DFT results

trigonal EuZn2P2 (space group P-3m1) by HSEsol => net magnetic moment μ 1.40 Bohr magnetons per atom; vs lab value: saturation moment per atom = 1.4 μB (trigonal anti-La2O3 (CaAl2Si2) type, single crystal, in a saturating field, magnetisation versus field)
cubic aluminum antimonide (space group F-43m) by PBE+D3 => ν_TO(Γ) 316 1/cm; vs lab value: zone-centre TO phonon = 319 cm⁻¹ (300 K)
tetragonal Mn3Ta2O8 (space group I4_1/a) by PBE+U => formation energy per atom -2.70 eV/atom
cadmium germanium phosphide chalcopyrite, structure from r2SCAN relaxation by G₀W₀@r2SCAN, plus r2SCAN's shift by spin-orbit coupling => calculated energy band gap 1.64 eV; vs lab value: band gap = 1.7 eV (single crystal, absorption edge and electroreflectance)
monoclinic potassium hydroxide (space group P2_1/c) by HSE06+D3 => lattice parameter a 5.513 angstrom, unit cell dimension b 3.900 angstrom, unit-cell edge length c 7.759 angstrom, β 110.79 °; vs lab value: a = 5.947 Å (77 K, neutron powder diffraction, on the paper's own axes)
tetragonal LuAg2 (space group I4/mmm) by r²SCAN => lattice parameter a 3.636 angstrom, unit-cell edge length c 9.132 angstrom; vs lab value: a = 3.628, c = 9.113 Å (MoSi2 type)
spinel manganese thiochromite by PBEsol => spin contribution to the Mn magnetic moment 3.67 Bohr magnetons, spin contribution to the Cr magnetic moment 2.42 Bohr magnetons; vs lab value: ordered moment = 4.7 μB (powder, for Mn, 4.2 K, neutron diffraction), ordered moment = 3 μB (powder, for Cr, 4.2 K, neutron diffraction)
monoclinic ZnB12O14(OH)10 (space group P2_1/c) by r2SCAN0 => formation energy per atom -2.12 eV/atom
Ba2BiInS5 (space group Cmc21), on the r2SCAN+rVV10 structure by HSE06 with spin-orbit coupling => calculated direct band gap 2.49 eV
tetragonal copper indium telluride (space group I-42d) by r²SCAN => calculated energy band gap 0.43 eV; vs lab value: band gap = 0.95 eV (chalcopyrite, 298 K)
A-type praseodymium(III) oxide (space group P-3m1), structure from r2SCAN relaxation by PBEsol with ACBN0's U's (remark: 4f levels left out) => calculated energy band gap 5.71 eV; vs lab value: band gap = 3.8 eV (hexagonal)
LiLuF4 (space group I41/a) by revPBE+D3 => c33 157 GPa, c44 37.7 GPa, c66 22.9 GPa
orthorhombic EuCdGeSe4 (space group Ama2) by r2SCAN0 => calculated direct band gap 2.90 eV; vs lab value: band gap = 2.25 eV
hexagonal La3CuGeSe7 (space group P6_3) by vdW-DF2 => lattice parameter a 11.074 angstrom, unit-cell edge length c 6.440 angstrom; vs lab value: a = 10.62 Å (hexagonal)
gamma-nickel orthosilicate by LAK => K_0 213 GPa; vs lab value: bulk modulus = 227 GPa (spinel, K' fixed at 4)
monoclinic Na2In2SiS6 (space group Cc) by HSE06 => calculated direct band gap 3.51 eV; vs lab value: band gap = 3.27 eV (monoclinic)
rock-salt BaO (space group Fm-3m) by PET-MAD, Reuss's bound at 300 K, on a structure that the potential relaxed and DFT didn't => K_0 71 GPa; vs lab value: bulk modulus = 70.7 GPa (298 K, adiabatic)
orthorhombic vanadium(III) oxychloride (space group Pmmn) by rVV10 => formation energy per atom -1.99 eV/atom; vs lab value: formation enthalpy = -609 kJ/mol, or -2.1 eV/atom (orthorhombic)
A15 V3Ge (space group Pm-3n) by vdW-DF-cx => spin contribution to the V magnetic moment 0.00 Bohr magnetons
monoclinic Li3NiCoMnO6 (space group C2) by BLYP (remark: the highest of several in any direction) => zone-center LO phonon frequency 592 1/cm
α-bismuth triborate (space group C2) by r2SCAN0 => calculated direct band gap 7.05 eV
rhombohedral Na3Sn2ClF6 (space group R-3c) by HSE06 => formation energy per atom -2.45 eV/atom
rock-salt vanadium nitride (space group Fm-3m) by r2SCAN-L (remark: in its own antiferromagnetic order) => net magnetic moment μ 0.00 Bohr magnetons per atom
rhombohedral RbTi2(PO4)3 (space group R-3c) by vdW-DF3-opt2 => c33 226 GPa, c44 80.9 GPa, c66 48.6 GPa